Computed values

DFT-r2SCAN run on Co3W in Pm-3n, NM calculation finished: atomic volume = 11.6 Å3/atom; vs experiment: Co3W (P63/mmc): volume = 11.69 Å³/atom (diffraction)